Simulation summary

* K2TiO3 [Cmcm]: HSE06 hybrid DFT (remark: without LO-TO splitting) highest Γ-point phonon frequency 836 cm⁻¹
* AgZnGaS3 [Cm]: HSE06 hybrid DFT (remark: without LO-TO splitting) highest Γ-point phonon frequency 388 cm⁻¹
* (CH7N4)2(C3H2N8) [P21]: r2SCAN meta-GGA (remark: without LO-TO splitting) highest Γ-point phonon frequency 3591 cm⁻¹
* CaMnGe2O6 [C2/c]: r2SCAN+U (remark: without LO-TO splitting) highest Γ-point phonon frequency 836 cm⁻¹
* Ruddlesden–Popper Sr3Ti2O7 [I4/mmm]: HSE06 hybrid DFT (remark: without LO-TO splitting) highest Γ-point phonon frequency 699 cm⁻¹
* CaWO4 [I41/a]: r2SCAN+U (remark: without LO-TO splitting) highest Γ-point phonon frequency 924 cm⁻¹; vs measured: highest zone-centre phonon = 912 cm⁻¹ (scheelite, single crystal, Raman, Ag mode)
* ZnGa2GeN4 [I-42m]: r2SCAN meta-GGA (remark: without LO-TO splitting) highest Γ-point phonon frequency 734 cm⁻¹
* MgTa2O6 [P42/mnm]: r2SCANh (remark: without LO-TO splitting) highest Γ-point phonon frequency 906 cm⁻¹
* SrZr5O11 [P21/c]: r2SCANh (remark: without LO-TO splitting) highest Γ-point phonon frequency 807 cm⁻¹
* Bi4O7 [P-1]: r2SCANh (remark: without LO-TO splitting) highest Γ-point phonon frequency 678 cm⁻¹
* Zn2GeSiN4 [P21]: r2SCAN meta-GGA (remark: without LO-TO splitting) highest Γ-point phonon frequency 899 cm⁻¹
* MgGa2O4 [P21/c]: r2SCANh (remark: without LO-TO splitting) highest Γ-point phonon frequency 772 cm⁻¹; vs measured: MgGa2O4 (alloy, Fd-3m): highest zone-centre phonon = 744 cm⁻¹ (Raman)
* MgNi4O8 [R-3m]: r2SCAN+U (remark: without LO-TO splitting) highest Γ-point phonon frequency 661 cm⁻¹
* Ag2CdSnSeS3 [Cm]: r2SCAN+rVV10 (remark: without LO-TO splitting) highest Γ-point phonon frequency 337 cm⁻¹
* Ti3SnO8 [Cmmm]: r2SCANh (remark: without LO-TO splitting) highest Γ-point phonon frequency 815 cm⁻¹
* Er2Si2O7 [C2/m]: HSE06 hybrid DFT (remark: without LO-TO splitting) highest Γ-point phonon frequency 1097 cm⁻¹
* CaSO4 [P6222]: r2SCAN meta-GGA (remark: without LO-TO splitting) highest Γ-point phonon frequency 1182 cm⁻¹; vs measured: CaSO4 (Cmcm): highest zone-centre phonon = 1160 cm⁻¹ (Raman)
* Ca3ZnO4 [P4/mmm]: r2SCANh (remark: without LO-TO splitting) highest Γ-point phonon frequency 626 cm⁻¹
* MgZn3S4 [P-43m]: HSEsol (remark: without LO-TO splitting) highest Γ-point phonon frequency 369 cm⁻¹
* rock salt MgO: HSE06 hybrid DFT (remark: without LO-TO splitting) highest Γ-point phonon frequency 393 cm⁻¹; vs measured: highest zone-centre phonon = 396 cm⁻¹ (rocksalt, single crystal, 300 K, infrared spectroscopic ellipsometry)
* CuCrO4 [Cmcm]: r2SCAN+U (remark: without LO-TO splitting) highest Γ-point phonon frequency 1026 cm⁻¹
* Ba4CaCu2V4F28 [C2]: r2SCAN+U (remark: without LO-TO splitting) highest Γ-point phonon frequency 679 cm⁻¹
* BaZnGaF7 [P21/c]: r2SCAN0 (remark: without LO-TO splitting) highest Γ-point phonon frequency 578 cm⁻¹
* Ca4Nb2O9 [P-3c1]: r2SCAN meta-GGA (remark: without LO-TO splitting) highest Γ-point phonon frequency 763 cm⁻¹